Simulation summary

rev-vdW-DF2 predicts that As2CaHf [R-3m, rhombohedral] has a formation energy per atom of -1.20 eV atom⁻¹.
mBJ predicts that Ta3NbN4O4 [Cm] (+1% biaxial strain in the (001) plane) has a CBM effective mass of 1.51 m_0.
LDA gives CdZnGa4O8 [F-43m] a computed band gap of 2.00 eV.
optB88-vdW gives Hf3N4Ti [Pm-3m, cubic] (+2% biaxial strain in the (111) plane) a computed band gap of 0.00 eV.
mBJ predicts that AlGaO3 [Cm, monoclinic] (-3% biaxial strain in the (001) plane) has a directional harmonic mean hole mass ⟨1/mh*⟩⁻¹ of 3.193 m_0.
MACE-MPA-0 (machine-learned potential) predicts that Cu2ZnSnSe4 [I-42m] has a mean atomic volume of 23.9 Å^3/atom. When it is measured, the volume is 22.93 Å³/atom (diffraction).
LDA gives Mo2SSeTe2 [Cm] (+6.75% shear strain between [100] and [010]) a directional harmonic mean hole mass ⟨1/mh*⟩⁻¹ of 1.344 m_0.
PET-OMat-S (machine-learned potential) gives ZrSiS (zirconium silicon sulfide) [P4/nmm, tetragonal] a mean atomic volume of 17.1 Å^3/atom. Experimentally, it has a volume of 16.95 Å³/atom (diffraction).
GFN1-xTB (tight binding) gives GeN4Si2 [Pm, monoclinic] (-0.8% uniaxial strain along [100]) a mean atomic volume of 11.8 Å^3/atom.
MACE-MPA-0 (machine-learned potential) predicts that MnW2Si [Fm-3m] (remark: not the ground state; without LO-TO splitting) has a highest Γ-point phonon frequency of 277 1/cm.
PBEsol predicts that O4TiZr [R-3m, rhombohedral] (on the lattice of HfZrO4) has an average nearest-neighbour interatomic distance of 2.148 angstrom and a ⟨d⟩ from the Ti site to its 8 NNs of 2.151 angstrom.
PBE gives Se10Ta3V [Pmm2, orthorhombic] a ρ of 6.317 g/cm³, an average nearest-neighbour interatomic distance of 2.461 angstrom, a cell length a of 4.854 angstrom, a lattice parameter b of 9.395 angstrom, a lattice parameter c of 7.975 angstrom and a mean first-shell distance at the Se site of 2.527 angstrom.
PW91 gives a sheet of MoTe2 (+6% biaxial strain in its plane) an electron affinity of 4.55 eV.
LDA gives BiFeO3 [R3c] (-1% biaxial strain in the (0001) plane) (remark: not the ground state) a N(E) within ~0.2 eV of EF of 0.606 states/eV per atom, a DOS spin polarization near EF of -63.65 % and a max. atomic spin moment ms of 2.633 μB. Experiment gives unstrained BiFeO3 (rhombohedrally distorted perovskite, R3c) an ordered moment of 4.11 μB (single crystal, for Fe).
PBEsol gives GeO4Si [Cmmm, orthorhombic] (-0.75% uniaxial strain along [100]) an εs of 12.1.
PBE predicts that zinc-blende SnC [F-43m] has an energy per atom referenced to the R3m structure of 0.00 meV/atom.